Simulation summary

At the r²SCAN level, Na4Ba3SrH12 [Pm, No. 6] shows a static εr of 12.3.
According to r2SCAN+rVV10, Na2SiAs2 [Ibam] has a static εr of 13.8.
At the r2SCAN+rVV10 level, Pb(SCN)2 [C2/c] shows a static εr of 20.7.
According to r2SCAN+rVV10, CdSn2Br6 [R-3m] has a static εr of 22.6.
According to r²SCAN, calcium sulphate [I4_1/amd, No. 141] has a static εr of 6.8. Measurements on CaSO4 (anhydrite, Cmcm) find a static permittivity of 6.3 (logging-tool table value, heading misprinted as farads/m).
According to r²SCAN, AcBiNb2O8 [C2] has a static εr of 49.5.
At the r²SCAN level, Bi2Si3O6(BO3)2 [I213] shows a static εr of 8.8.
At the r²SCAN level, Cs3PO4 [Pmmn] shows a static εr of 9.1.
At the r2SCAN+rVV10 level, K2PdTe2 [Immm, No. 71] shows a static εr of 9.4.
At the r2SCAN+rVV10 level, ZnGaSbTe [R3m, No. 160] shows a static εr of 13.1.
According to r²SCAN, Li2HPO4 [P21] has a static εr of 5.9.
According to r²SCAN, Na2PdSe2 [Cmc2_1, No. 36] has a static εr of 12.5.
At the r2SCAN+rVV10 level, zinc cyanamide [I-42d, No. 122] shows a static εr of 6.8.
At the r2SCAN+rVV10 level, Cs2Hf(BO3)2 [R-3m, No. 166] shows a static εr of 8.1.
According to r2SCAN+rVV10, VO2(ClO2) [P2_1, No. 4] has a static εr of 10.8.
At the GGA-PBEsol level, NaZr2N3 [Immm, No. 71] shows a static εr of 81.7.
At the r²SCAN level, BaTaNbO6 [P-1, No. 2] shows a static εr of 41.9.
At the r²SCAN level, ScHO [R-3m, No. 166] shows a static εr of 20.9.
According to r2SCAN+rVV10, Lu2ZnSe4 [Fd-3m, No. 227] has a static εr of 14.1.
According to r²SCAN, zirconium oxide [P4_2/nmc, No. 137] has a static εr of 55.3. Experimentally, it has a static permittivity of 26 (tetragonal, ceramic, 298 K, at 100 kHz).
At the HSE06 level, tantalum oxide dichloride [C2/m, No. 12] shows a static εr of 24.6.
At the GGA-PBEsol level, CsNaLi3Cl5 [Pm, No. 6] shows a static εr of 6.7.
At the r2SCAN+rVV10 level, Tl3Ag2BiTe4 [C2/m, No. 12] shows a static εr of 44.8.
According to r2SCAN+rVV10, molybdenite (molybdenum(IV) sulfide) [P6_3/mmc, No. 194] has a static εr of 11.8. Measurements on it find a static permittivity of 15.4 (2H, in the basal plane, infrared reflectivity).
At the r2SCAN+rVV10 level, RaHfSeS2 [I4/mcm, No. 140] shows a static εr of 49.6.
At the r²SCAN level, YBiF6 [Amm2, No. 38] shows a static εr of 23.2.
According to r2SCAN+D4, BiThO3(IO3) [Pbca, No. 61] has a static εr of 30.0.
According to r2SCAN+rVV10, orthorhombic lanthanum tantalate has a static εr of 44.2. Experimentally, LaTaO4 (monoclinic P21/c) has a static permittivity of 21.2 (ceramic, 300 K, infrared reflectivity fit).
At the r²SCAN level, BaAl2Si2O8 [P21/c] shows a static εr of 6.4. Measurements on BaAl2Si2O8 (celsian, C2/c) find a static permittivity of 6.5 (ceramic).
At the r²SCAN level, trirutile-type magnesium tantalate shows a static εr of 31.3. Measurements on it find a static permittivity of 30.3 (ceramic, at microwave frequencies).
According to r2SCAN+rVV10, Pb3I2Br4 [P-3m1, No. 164] has a static εr of 17.1.
At the r2SCAN+rVV10 level, LaLuW2N6 [Pc, No. 7] shows a static εr of 68.7.